Computed values

W3TeO12 (R-3) | r²SCAN+U | volume 12.6 Å^3/atom
Zn2BeO3 (Imm2) | r²SCAN+rVV10 | volume 9.9 Å^3/atom
corundum-type Mg4Ta2O9 | DFT (r2SCAN) | volume 10.8 Å^3/atom [measured: volume 10.82 Å³/atom (diffraction)]
NaSrP (P-62m) | r²SCAN+rVV10 | volume 25.1 Å^3/atom
SrCaVMoO6 (P21) | DFT (r2SCAN) | volume 11.7 Å^3/atom
La5Ir3 (P4/ncc) | DFT (r2SCAN) | volume 27.1 Å^3/atom
fluorite-type platinum dialuminide | DFT (r2SCAN) | volume 17.1 Å^3/atom [measured: volume 17.20 Å³/atom (diffraction)]
SrAgAs (P63/mmc) | r²SCAN+rVV10 | volume 24.4 Å^3/atom [measured: volume 24.55 Å³/atom (diffraction)]
AgBe2AlO4 (R-3m) | DFT (r2SCAN) | volume 8.8 Å^3/atom
Nd3Sc2Al3O12 (Ia-3d) | DFT (r2SCAN) | volume 12.5 Å^3/atom
1T-tantalum disulfide (P-3m1) | vdW-DF3-opt2 | volume 19.0 Å^3/atom [measured: TaS2 (Fmm2): volume 35.06 Å³/atom (diffraction)]
CaCu3O4 (Pm-3n) | r²SCANh | volume 10.6 Å^3/atom
SbAsTe3 (R3m) | r²SCAN+rVV10 | volume 30.5 Å^3/atom
thallium monosulfide (Fm-3m) | DFT (r2SCAN) | volume 24.3 Å^3/atom [measured: TlS (I4/mcm): volume 25.76 Å³/atom (diffraction)]
Dy2PCl2 (P-3m1) | DFT (r2SCAN) | volume 25.5 Å^3/atom
ordered MgTe0.8Se0.2 (P3m1) | r²SCAN+rVV10 | volume 31.9 Å^3/atom